DFT results

Compound  Symmetry  System  Theory  Remark  Result  measured
MgHfBi  I4/mmm  Ti substitutional on Hf (Ti_Hf), 1 out of 10  HSE12  -  density of states within about 0.4 eV of the Fermi level 0.334 states/eV per atom  -
Ba₂ZrSnO₆  Fm3̄m  neutral Zr antisite on the Sn site (Zr_Sn), periodic cell with 40 atoms  DFT-LDA  -  computed widest gap near the Fermi level 3.818 eV; computed gap between filled and empty levels 3.818 eV  undoped BaZr0.5Sn0.5O3 (alloy, Pm-3m): band gap 4.2 eV (UV-vis diffuse reflectance at room temperature)
Mn₂Fe₃Pd₃Ni₂  P4mm  -  SevenNet-0 (machine-learned potential)  not the ground state; doubtful: it relaxed to a cell whose proportions differ from the given one's by over 8%  lowest optical phonon at the zone centre (negative if imaginary) 44.39 cm⁻¹  -
LaEu2Al6Ge6  P-31m  -  DFT (PBEsol)  -  density of states within about 0.4 eV of the Fermi level 0.980 states/eV per atom; spin polarisation near the Fermi level 78.99 %; largest spin moment on one atom 6.527 μB; energy of mixing from EuAl2Ge2 and LaAl2Ge2 in the P-3m1 structure -3.393 meV/atom  -
HgCd2  I4/mmm  -  TASK  -  density of states within about 0.2 eV of the Fermi level 0.257 states/eV per atom; mean Fermi velocity 13.68 10⁵ m/s  -
Ti₂VCN₂  I4mm  neutral C vacancy defect (Va_C), periodic cell with 30 atoms  DFT (PBEsol)  -  density of states within about 0.4 eV of the Fermi level 0.512 states/eV per atom  -
(112̄0) MgSc₂Se surface  R3̄m  thickness t = 3.6 Å  r2SCAN+D3(BJ)-ATM  -  surface energy 1.2 J/m²  -
HfMoN₂  P6̄m2  W substitutional on Hf (W_Hf), 25% W-doped  SCAN  -  density of states within about 0.4 eV of the Fermi level 0.413 states/eV per atom  -
BaSi2-type barium digermanide  -  K substitutional on Ba (K_Ba) (9-fold site), 1 out of 16  DFT (PBEsol)  -  substitution energy 1.8 eV  -
InGaAl₂O₆  C2/c  -  rMS-RPBEl  -  mean electron mass 0.34 electron masses  -
Mg3Se2Te  Cc  (010) surface, 19.4 Å film  DFT-LDA  doubtful: it includes the strain energy of another functional's geometry  surface energy 0.5 J/m²  -
Mg₃Pt₁₂Au  P4/mmm  -  DFT (r2SCAN)  -  density of states within about 0.4 eV of the Fermi level 0.768 states/eV per atom  -
LaCoAl₆  P4/mmm  Ga substitutional on Al (Ga_Al) (5-fold site), 1 out of 24  DFT (r2SCAN)  -  density of states within about 0.4 eV of the Fermi level 0.378 states/eV per atom  -
ScZrZn₂  Fm3̄m  neutral Zn antisite on the Sc site (Zn_Sc), 32-atom supercell, elemental reference states  DFT (r2SCAN)  -  defect formation energy 0.8 eV  -
In3P2As  C2  -  hybrid DFT (HSE06)  -  computed band gap 1.0 eV  -
Mg₂Zn₃S₄Se  Cm  -  hybrid DFT (HSE06)  -  volume 22 Å³ per atom  -